Simulation summary

rhombohedral ScGa2Al2N5 [#160], 10 GPa
functional: DFT (PBEsol)
change in volume: -4.885 %

trigonal Co2NiSi6 [#164]
functional: PET-OMat-S (machine-learned potential)
volume: 13 Å³/atom

tetragonal K2Si2O5 [#88], biaxial ε∥ = +1%, (110) plane
functional: DFT (PBEsol)
mean electron effective mass: 0.52 m_e

monoclinic Na6ZnSn2 [#12]
functional: DFT (PBEsol)
lattice constant a: 9.988 Å
lattice constant b: 5.431 Å
lattice constant c: 9.239 Å
density: 2.951 g/cm³
mean distance to the nearest neighbour: 2.965 Å
β of the conventional cell: 98.22 °
lab value: a = 10.077, b = 5.473, c = 9.316 Å (single crystal, 293 K, single-crystal X-ray diffraction, on the paper's own axes)

ScInAl2O6 [R3]
functional: PBE0
calculated band gap: 6.2 eV

GaTeCl, 2D slab
functional: DFT (PBE)
ionization energy: 6.6 eV

hexagonal La2O3 [#164], +1.5% (10-10) biaxial strain, out-of-plane dimension fixed
functional: r2SCAN+D4
mean electron effective mass: 1.31 m_e

cubic GeTiO4 [#216], biaxial ε∥ = -4.5%, (001) plane
functional: DFT-LDA
calculated smallest direct gap: 4.178 eV

tetragonal ordered Ta0.5Nb0.5S4 [#89]
functional: DFT (PBE)
remark: without LO-TO splitting
highest zone-center phonon frequency: 365 cm-1

tetragonal Ba2GaFeO4F2 [#139]
functional: DFT (PBEsol)
net magnetic moment: 0.4 μB/atom

open-framework Si (Si24), biaxial ε∥ = +1.5%, (100) plane
functional: SevenNet-0 (machine-learned potential)
energy relative to the unstrained cell: 3.825 meV/atom
mean in-plane stress, positive in tension: 1.832 GPa

CsCl-type ScPt
functional: DFT-LDA
density of states within about 0.2 eV of the Fermi level: 0.590 states/eV per atom
mean Fermi velocity: 7.666 10⁵ m/s
shear modulus (Hill average): 45.33 GPa
Young's modulus (Hill average): 124.4 GPa
elastic constant C11: 201.7 GPa
elastic constant C12: 142.7 GPa

tetragonal ZrOS, +2% (001) biaxial strain, out-of-plane dimension fixed
functional: DFT (PBE)
remark: without LO-TO splitting
highest zone-center phonon frequency: 518 cm-1

W4S7Se [P3m1]
functional: MACE-MPA-0+D3(BJ) (machine-learned potential)
volume: 18 Å³/atom

hexagonal VMoS2Te2 [#187], cell parameters taken from WMoS2Te2
functional: DFT-LDA
density of states within about 0.2 eV of the Fermi level: 0.690 states/eV per atom
largest spin moment on one atom: 0.000 μB

tetragonal CuInSe2 [#115], biaxial ε∥ = -2%, (001) plane
functional: r2SCAN meta-GGA
volume: 24 Å³/atom
lab value: unstrained CuInSe2 (I-42d): volume = 24.24 Å³/atom (diffraction)

hexagonal MnTe [#194]
functional: DFT (PBE)
remark: doubtful
density of states within about 0.2 eV of the Fermi level: 0.358 states/eV per atom

cubic KPdIn [#216], 1.5 GPa
functional: DFT (PBE)
lattice constant a: 6.924 Å
density: 5.209 g/cm³
mean distance to the nearest neighbour: 2.998 Å
shortest distance from In to its first shell of neighbours: 2.998 Å
longest distance from In to its first shell of neighbours: 2.998 Å
change in volume: -4.514 %

cubic ZnMgFeH6 [#216]
functional: DFT (PBEsol)
remark: without LO-TO splitting
highest zone-center phonon frequency: 1962 cm-1

tetragonal ordered Ge2.5Si0.5N4 [#82], shear strain of +4.5% between the [100] and [001] directions
functional: DFT (PBE)
energy relative to the unstrained cell: 10.87 meV/atom
shear stress: 6.842 GPa

trigonal WAl2NbCo8 [#156]
functional: PET-OMat-S (machine-learned potential)
bulk modulus: 201 GPa

SnO, 2D slab, +1.6% in-plane biaxial strain
functional: HSE06@PBE
calculated smallest direct gap: 3.782 eV

trigonal ordered Si0.5Ge0.5 [#164], biaxial ε∥ = +1.6%, (11-20) plane
functional: PET-OMat-S (machine-learned potential)
energy relative to the unstrained cell: 5.793 meV/atom
mean in-plane stress, positive in tension: 2.601 GPa

rhombohedral Bi2FeAlO6 [#146], biaxial ε∥ = +3%, (0001) plane
functional: DFT (PBEsol)
remark: not the ground state; doubtful: two programs disagree under PBEsol
hole mass (harmonic mean over directions): 4.413 m_e
energy relative to the unstrained cell: 20.91 meV/atom

PdNiGe2 [P21/m]
functional: DFT (PBEsol)
formation energy: -0.4 eV/atom

orthorhombic NbWTi2O8 [#71], +4.5% uniaxial strain parallel to [100]
functional: DFT (PBEsol)
density of states within about 0.4 eV of the Fermi level: 0.613 states/eV per atom
energy relative to the unstrained cell: 17.45 meV/atom
uniaxial stress, positive in tension: 11.47 GPa

monoclinic NbWMo2S8 [#8], -2.4% uniaxial strain parallel to [010]
functional: GFN1-xTB (tight binding)
energy relative to the unstrained cell: 4.772 meV/atom
uniaxial stress, positive in tension: -3.906 GPa

tetragonal CoPtAl2 [#123], biaxial ε∥ = -1%, (001) plane
functional: DFT (PBE)
net magnetic moment: 0.2 μB/atom

h-MgO [P63/mmc]
functional: SevenNet-0 (machine-learned potential)
remark: without LO-TO splitting
highest zone-center phonon frequency: 504 cm-1
lab value: MgO (rocksalt, Fm-3m): highest zone-centre phonon = 396 cm⁻¹ (single crystal, 300 K, infrared spectroscopic ellipsometry)

3C-SiC
functional: HSE06 hybrid DFT
calculated band gap: 2.3 eV
lab value: band gap = 2.4 eV (beta)

rhombohedral PbCdSe2 [#166]
functional: TPSS
mean electron effective mass: 0.19 m_e

rhombohedral Mg5Zn2O7 [#166], -0.75% uniaxial strain parallel to [11-20]
functional: optB88-vdW
calculated smallest direct gap: 3.424 eV